Simulation summary

r²SCAN predicts that Ta₂Br (space group C2/m) has a theoretical density of 12.61 g/cm^3, an average distance from each atom to its closest neighbor of 2.681 Å, an a of 5.174 Å, a b lattice parameter of 3.427 Å, a unit-cell edge length c of 6.590 Å and a β (conventional cell) of 95.22 deg. r²SCAN gives Na₂ThF₆ (space group P-62m) a theoretical density of 5.560 g/cm^3, an average distance from each atom to its closest neighbor of 2.266 Å, an a of 5.947 Å, a unit-cell edge length c of 3.822 Å and a mean Na-site bond distance (CN = 9) of 2.528 Å. r²SCAN gives ordered Ge₀.₂₅Si₀.₇₅O₂ (space group P312) (P312 ordering, 50% unlike pairs) a theoretical density of 2.453 g/cm^3, an average distance from each atom to its closest neighbor of 1.618 Å, an a of 5.053 Å and a unit-cell edge length c of 17.44 Å. GGA-PBE predicts that ZrSi₄C₅ (space group R3m) has a theoretical density of 3.761 g/cm^3, an average distance from each atom to its closest neighbor of 1.925 Å, an a of 3.184 Å, a unit-cell edge length c of 39.78 Å and a mean Zr-site bond distance (CN = 4) of 2.130 Å. GGA-PBE predicts that Pb₂RuSnO₆ (space group Pmm2) has a theoretical density of 8.901 g/cm^3, an average distance from each atom to its closest neighbor of 2.115 Å, an a of 4.053 Å, a b lattice parameter of 8.266 Å, a unit-cell edge length c of 4.066 Å and a mean Ru-site bond distance (CN = 5) of 2.019 Å. GGA-PBEsol predicts that Cs₂LiInCl₆ (space group P4/mmm) has a theoretical density of 3.558 g/cm^3, an average distance from each atom to its closest neighbor of 2.692 Å, an a of 5.145 Å, a unit-cell edge length c of 10.58 Å and a mean Cl-site bond distance (CN = 2) of 2.597 Å. GGA-PBEsol gives CaCrMoO₆ (space group P312) a theoretical density of 4.311 g/cm^3, an average distance from each atom to its closest neighbor of 1.949 Å, an a of 5.043 Å, a unit-cell edge length c of 4.966 Å and a mean Cr-site bond distance (CN = 6) of 1.894 Å. r²SCAN predicts that H₂TaNbO₆ (space group R-3) has a theoretical density of 6.920 g/cm^3, an average distance from each atom to its closest neighbor of 1.566 Å, an a of 4.649 Å, a unit-cell edge length c of 14.30 Å and a mean H-site bond distance (CN = 3) of 1.459 Å. GGA-PBEsol gives In₄N₃P (space group P3m1) a theoretical density of 6.273 g/cm^3, an average distance from each atom to its closest neighbor of 2.203 Å, an a of 3.660 Å, a unit-cell edge length c of 12.15 Å and an In-site bond distance averaged over the first neighbor shell of 2.193 Å. GGA-PBE gives Al6N5P (space group Cm) a theoretical density of 3.029 g/cm^3, an average distance from each atom to its closest neighbor of 1.943 Å, an a of 11.91 Å, a b lattice parameter of 3.252 Å, a unit-cell edge length c of 7.718 Å and a β (conventional cell) of 105.4 deg. r2SCAN+D3(BJ) predicts that β-CuSe has a theoretical density of 6.152 g/cm^3, an average distance from each atom to its closest neighbor of 2.343 Å, an a of 3.889 Å, a b lattice parameter of 6.993 Å, a unit-cell edge length c of 16.98 Å and a closest interatomic contact involving copper of 2.272 Å. When CuSe (P63/mmc) is measured, the density is 6 g/cm³. GGA-PBEsol gives SnO₂ (space group P3₂21) a theoretical density of 5.071 g/cm^3, an average distance from each atom to its closest neighbor of 1.957 Å, an a of 5.228 Å, a unit-cell edge length c of 6.256 Å and a closest interatomic contact involving tin of 1.957 Å. Experiment gives SnO2 (cassiterite, P42/mnm) a density of 7 g/cm³ (synthetic). GGA-PBEsol gives HfMoS4 (space group P-4m2) a theoretical density of 6.117 g/cm^3, an average distance from each atom to its closest neighbor of 2.512 Å, an a of 4.243 Å, a unit-cell edge length c of 6.071 Å and a mean Mo-site bond distance (CN = 4) of 2.478 Å. rev-vdW-DF2 gives ordered W₀.₂₅Mo₀.₇₅Te₂ (space group Pmm2) a theoretical density of 8.054 g/cm^3, an average distance from each atom to its closest neighbor of 2.739 Å, an a of 3.549 Å, a b lattice parameter of 14.10 Å, a unit-cell edge length c of 6.149 Å and a mean Te-site bond distance (CN = 3) of 2.740 Å. GGA-PBE predicts that KHTa₂O₆ (space group R3) has a theoretical density of 5.560 g/cm^3, an average distance from each atom to its closest neighbor of 1.879 Å, an a of 5.194 Å, a unit-cell edge length c of 19.10 Å and a mean K-site bond distance (CN = 3) of 2.711 Å. GGA-PBEsol gives rock-salt CdS (space group Fm-3m) a theoretical density of 6.104 g/cm^3, an average distance from each atom to its closest neighbor of 2.699 Å, an a of 5.397 Å and a closest interatomic contact involving cadmium of 2.699 Å. When it is measured, a = 5.464 Å (powder). When CdS (hexagonal, P63mc) is measured, the density is 4.83 g/cm³ (293 K).